First-principles data

Task: estimate the HSE06@PBE result for MgZnSi₂N₄ (space group P2₁) (-4.5% uniaxial deformation along [001], cell otherwise fixed).
Answer: calculated min. direct gap 5.536 eV

Q: What does DFT-PBEsol give for Hf2GeSiO8 (space group I-4m2) (+4.5% shear strain between [110] and [001])?
A: The mean NN distance is 1.757 Å, the shortest Hf–neighbor distance in the first coordination shell is 2.078 Å and the largest Hf–ligand distance in the first coordination shell is 2.335 Å.

Task: estimate the PET-OMat-S (machine-learned potential) result for YScAlN₃ (yttrium scandium aluminum nitride) (space group Cm).
Answer: cell volume per atom 12 Å3/atom

Experiment gives CrSi2 (P6422) a volume of 12.02 Å³/atom (diffraction).
Task: estimate the PET-OMat-S+D3(BJ) (machine-learned potential) result for C40 CrSi₂.
Answer: cell volume per atom 11 Å3/atom

When unstrained Ba2ScTaO6 (Fm-3m) is measured, the band gap is 4.66 eV (powder, diffuse reflectance).
Task: estimate the DFT-PBEsol result for Ba₂ScTaO₆ (barium scandium tantalum oxide) (space group Pmm2) (+1.5% axial strain in the [100] direction).
Answer: calculated bandgap energy 1.1 eV

Q: What does DFT-r2SCAN give for InGa4Sb5 (space group R3m)?
A: The formation energy is -0.2 eV per atom.

Task: estimate the HSE06@PBE result for Al₃In₂P₃Sb₂ (space group Cm).
Answer: calculated min. direct gap 1.654 eV

Task: estimate the DFT-PBE result for an ultrathin sheet of SnSSe (+6% in-plane biaxial strain).
Answer: mean NN distance 2.724 Å, thickness between the outermost atoms 2.916 Å, shortest Sn–neighbor distance in the first coordination shell 2.696 Å and largest Sn–ligand distance in the first coordination shell 2.779 Å

Task: estimate the DFT-r2SCAN result for InAl₃As₄ (indium aluminum arsenide) (space group P2/m) (under 7.5 GPa pressure).
Answer: largest As–ligand distance in the first coordination shell 2.746 Å and volumetric change -7.211 %

Task: estimate the DFT (LDA) result for intermetallic Hf₃NbFe₈ (space group P3m1) (ferromagnetic).
Answer: magnetization M 0.9 μ_B/atom

Q: What does GFN1-xTB (tight binding) give for In₅AlN₆ (indium aluminum nitride) (space group P31m)?
A: The VRH shear modulus G is 31.50 GPa, the E_VRH is 83.46 GPa, the elastic stiffness coefficient c11 is 125.4 GPa, the elastic stiffness coefficient c12 is 58.34 GPa, the elastic stiffness coefficient c13 is 52.26 GPa and the elastic stiffness coefficient c33 is 138.2 GPa.

Task: estimate the CHGNet 0.3.0 (machine-learned potential) result for L12 Pt3Zn (space group Pm-3m).
Answer: VRH shear modulus G 28.77 GPa, E_VRH 82.52 GPa, elastic stiffness coefficient c11 237.0 GPa, elastic stiffness coefficient c12 194.4 GPa, elastic stiffness coefficient c44 35.22 GPa and Voigt-Reuss-Hill Poisson ratio ν_VRH 0.434

Q: What does DFT-r2SCAN give for LuAlHfO₅ (lutetium aluminum hafnium oxide) (space group Amm2) (under 4 GPa pressure)?
A: The largest O–ligand distance in the first coordination shell is 2.317 Å and the volumetric change is -2.274 %.

Task: estimate the DFT-r2SCAN result for LiPSe₂ (space group Cc) (remark: doubtful).
Answer: electron band mass 0.39 m_e

Task: estimate the DFT (LDA) result for GaAlN2 (space group P3m1).
Answer: electron band mass 0.27 m_e

Q: What does DFT-PBE give for ErCo₉Si₂ (erbium cobalt silicide) (space group I4₁/amd)?
A: The formation energy is -0.3 eV per atom.

Task: estimate the CHGNet 0.3.0 (machine-learned potential) result for Mg₃CdO₄ (magnesium cadmium oxide) (space group Pm-3m) (under 1.5 GPa pressure).
Answer: cell volume per atom 11 Å3/atom

Task: estimate the DFT-PBEsol result for intermetallic TaNbCo₆ (space group P4/mmm) (-2% axial strain in the [100] direction).
Answer: cell volume per atom 11 Å3/atom

Q: What does DFT-PBE give for FeNi2O4 (space group Fd-3m) (+1% biaxial strain in the (001) plane) (remark: doubtful)?
A: The cell volume per atom is 10 Å3/atom.

Q: What does PBE0 give for Li₂BiNbO₆ (lithium bismuth niobium oxide) (space group R-3)?
A: The calculated min. direct gap is 3.886 eV.

Q: What does DFT-PBEsol give for LaBiScAlO₆ (space group P4₂/m)?
A: The electron band mass is 0.42 m_e.

Q: What does DFT-r2SCAN give for Pb2HfTiO6 (space group R3m) (remark: doubtful: it includes the strain energy of another functional's geometry)?
A: The ΔE (vs. Pmm2 phase) is 2.17 meV atom⁻¹.

Task: estimate the DFT (LDA) result for Mg₂SSe (space group P-4m2).
Answer: cell volume per atom 24 Å3/atom

Task: estimate the optB88-vdW result for an ultrathin sheet of ZrSe₂ (zirconium selenide).
Answer: lowest q = 0 optical phonon frequency ν_opt (minus sign if imaginary) 92.32 1/cm